Computed values

NiFe2 in P-3m1, -1.2% biaxial strain in the (0001) plane by CHGNet 0.3.0 (machine-learned potential) -> volume 11.3 Å³/atom
Ti3Ni3Ga2B in Amm2, +1% biaxial strain in the (001) plane by PBEsol -> volume 12.7 Å³/atom
Ca2TiTaO6 in I4/m by MACE-MPA-0 (machine-learned potential) -> volume 12.2 Å³/atom
SnCu4Mg in F-43m, +2% uniaxial strain along [110] by r2SCAN -> volume 14.4 Å³/atom
PbHfO3 in Amm2 by PBEsol -> volume 14.1 Å³/atom; vs measured: PbHfO3 (Pbam): volume = 13.97 Å³/atom (diffraction)
Hf3InN4 in Pm-3m by r2SCAN -> volume 11.9 Å³/atom
B2 LiMg in Pm-3m, at 1.5 GPa by revPBE -> volume 19.8 Å³/atom
cadmium(II) chloride in R-3m, +1% uniaxial strain along [11-20] by PET-OMat-S+D3(BJ) (machine-learned potential) -> volume 25.3 Å³/atom; vs measured: unstrained CdCl2 (R-3m): volume = 24.94 Å³/atom (diffraction)
ferroelectric LN in R3c by PBEsol -> volume 10.5 Å³/atom; vs measured: volume = 10.62 Å³/atom (diffraction)
Cu2InGaO4 in Pnnm by PET-OMat-S+D3(BJ) (machine-learned potential) -> volume 12.5 Å³/atom
tetragonal perovskite rubidium tantalate in P4mm by PBE -> volume 13.8 Å³/atom; vs measured: RbTaO3 (C2/m): volume = 16.53 Å³/atom (diffraction)
Hf5NbN6 in C2/m, -0.75% biaxial strain in the (001) plane by PET-OMat-S (machine-learned potential) -> volume 11.5 Å³/atom
GaTaC2 in P63mc by PBEsol -> volume 13.2 Å³/atom
RuZrSr2O6 in I4/m, +3.6% uniaxial strain along [100] by PBEsol -> volume 13.0 Å³/atom
Ta3Ti2V2C7 in R-3m, -1.5% biaxial strain in the (11-20) plane by PET-MAD-S 1.6 (machine-learned potential) -> volume 10.0 Å³/atom
RbLuSe2 in R-3m, -1.5% uniaxial strain along [0001] by PBE -> volume 29.7 Å³/atom; vs measured: unstrained RbLuSe2 (R-3m): volume = 29.06 Å³/atom (153 K, diffraction)
Ti2MnCdO6 in R3 by MACE-MPA-0 (machine-learned potential) -> volume 11.8 Å³/atom
ordered PbTe0.5S0.5 in Imma by PBE -> volume 31.5 Å³/atom
L12 Ir3Zr by vdW-DF-cx -> volume 15.4 Å³/atom; vs measured: volume = 15.33 Å³/atom (diffraction)
NbTi2ZrSi8 in Pmm2 by PBEsol -> volume 14.7 Å³/atom
MoW2HfN4 in P-3m1, +1.2% biaxial strain in the (11-20) plane by r2SCAN -> volume 10.6 Å³/atom
ordered Ge0.625Si0.375 in Cm, -1% uniaxial strain along [010] by Tersoff (force field) -> volume 21.5 Å³/atom
NbTa2HfC4 in Cmmm by PET-OMat-S (machine-learned potential) -> volume 11.6 Å³/atom
ordered KCl0.5Br0.5 in R-3m, +1% biaxial strain in the (0001) plane by PBEsol -> volume 33.1 Å³/atom